Computed values

With r2SCAN, we obtain for GeSi6C (R3m) a length of lattice vector a of 3.710 Å, a lattice parameter c of 36.47 Å, a density ρ of 2.901 g cm⁻³ and an average distance from each atom to its closest neighbor of 2.192 Å.
With HSE06, we obtain for BaCu2SiSe4 (I222, no. 23) a length of lattice vector a of 6.463 Å, a lattice parameter b of 7.591 Å, a lattice parameter c of 8.317 Å, a density ρ of 4.952 g cm⁻³, an average distance from each atom to its closest neighbor of 2.431 Å and a min. Ba–1NN distance of 3.391 Å. Experiment gives BaCu2SiSe4 (trigonal) a density of 5.281 g/cm³ (single crystal, calculated from X-ray cell).
With PBEsol, we obtain for CrWN2 (Cm, no. 8) (-1.5% (001) biaxial strain) a length of lattice vector a of 4.835 Å, a lattice parameter b of 2.832 Å, a lattice parameter c of 5.554 Å, a density ρ of 12.04 g cm⁻³, an average distance from each atom to its closest neighbor of 2.080 Å and a min. N–1NN distance of 2.069 Å.
Calculations on Li4CdN2 (C2/m, no. 12) (-2.4% (0001) biaxial strain) with r2SCAN yield a length of lattice vector a of 6.078 Å, a lattice parameter b of 3.508 Å, a lattice parameter c of 7.184 Å, a density ρ of 3.800 g cm⁻³, an average distance from each atom to its closest neighbor of 2.045 Å and a min. Li–1NN distance of 2.036 Å.
Calculations on L21 MnCo2Si (+1% (111) biaxial strain) with PBEsol yield a length of lattice vector a of 5.586 Å, a density ρ of 7.655 g cm⁻³, an average distance from each atom to its closest neighbor of 2.391 Å, a min. Mn–1NN distance of 2.398 Å, a maximum first-shell bond length around manganese of 2.426 Å and a lattice strain perpendicular to the (111) planes of -0.573 %. In the lab, unstrained MnCo2Si (L2_1 Heusler, Fm-3m) shows a = 5.64 Å (powder X-ray diffraction).
With PBEsol, we obtain for Fe2PtNi5 (Cmmm) (+1% biaxial strain in the (001) plane) a length of lattice vector a of 7.211 Å, a lattice parameter b of 7.213 Å, a lattice parameter c of 3.501 Å, a density ρ of 10.95 g cm⁻³, an average distance from each atom to its closest neighbor of 2.478 Å and a min. Ni–1NN distance of 2.449 Å.
Calculations on Pd10Au2SeS (I4/mmm) (-1% uniaxial strain along [001]) with r2SCAN yield a length of lattice vector a of 5.663 Å, a lattice parameter c of 13.91 Å, a density ρ of 11.68 g cm⁻³, an average distance from each atom to its closest neighbor of 2.565 Å, a min. Se–1NN distance of 2.507 Å and a maximum first-shell bond length around selenium of 2.507 Å.
With HSE06, we obtain for Pb3ZnSSe3 (Amm2) a length of lattice vector a of 4.230 Å, a lattice parameter b of 11.46 Å, a lattice parameter c of 9.277 Å, a density ρ of 7.062 g cm⁻³, an average distance from each atom to its closest neighbor of 2.658 Å and a min. Pb–1NN distance of 2.744 Å.
With r2SCAN, we obtain for TaTiIr10 (Pmmm) (+2% biaxial strain in the (001) plane) a length of lattice vector a of 3.947 Å, a lattice parameter b of 3.953 Å, a lattice parameter c of 11.44 Å, a density ρ of 20.01 g cm⁻³, an average distance from each atom to its closest neighbor of 2.718 Å and a min. Ti–1NN distance of 2.699 Å.
Calculations on AgAu5In4Sb4 (P-1, no. 2) (6 GPa) with r2SCAN yield a length of lattice vector a of 6.724 Å, a lattice parameter b of 6.753 Å, a lattice parameter c of 7.930 Å, a density ρ of 10.76 g cm⁻³, an average distance from each atom to its closest neighbor of 2.696 Å and a min. In–1NN distance of 2.714 Å.
Calculations on Ba2In5Al3 (P-4m2, no. 115) (1 GPa) with r2SCAN yield a length of lattice vector a of 4.802 Å, a lattice parameter c of 11.68 Å, a density ρ of 5.731 g cm⁻³, an average distance from each atom to its closest neighbor of 2.962 Å, a min. Al–1NN distance of 2.714 Å and a maximum first-shell bond length around aluminum of 2.785 Å.
With r2SCAN+rVV10, we obtain for Ge4SeTe3 (Pmc21, no. 26) (-1.5% (001) biaxial strain) a length of lattice vector a of 8.127 Å, a lattice parameter b of 4.185 Å, a lattice parameter c of 11.99 Å, a density ρ of 6.127 g cm⁻³, an average distance from each atom to its closest neighbor of 2.695 Å and a min. Se–1NN distance of 2.560 Å.
With r2SCAN+D3(BJ), we obtain for LuSe5 (Cmcm, no. 63) a length of lattice vector a of 3.859 Å, a lattice parameter b of 14.88 Å, a lattice parameter c of 11.18 Å, a density ρ of 5.896 g cm⁻³, an average distance from each atom to its closest neighbor of 2.608 Å and a min. Se–1NN distance of 2.409 Å.
Calculations on YGe3 (Cmcm, no. 63) (-1% (100) biaxial strain) with r2SCAN yield a length of lattice vector a of 4.045 Å, a lattice parameter b of 20.87 Å, a lattice parameter c of 3.865 Å, a density ρ of 6.245 g cm⁻³, an average distance from each atom to its closest neighbor of 2.594 Å and a min. Y–1NN distance of 2.952 Å.
With r2SCAN, we obtain for Pb2Cd3SeTe4 (Cm, no. 8) a length of lattice vector a of 16.28 Å, a lattice parameter b of 4.589 Å, a lattice parameter c of 11.38 Å, a density ρ of 5.964 g cm⁻³, an average distance from each atom to its closest neighbor of 2.831 Å and a lattice parameter β (conventional cell) of 118.6 deg.
Calculations on Mg4Sn2STe5 (P3m1, no. 156) with r2SCAN yield a length of lattice vector a of 4.238 Å, a lattice parameter c of 20.88 Å, a density ρ of 5.139 g cm⁻³ and an average distance from each atom to its closest neighbor of 2.946 Å.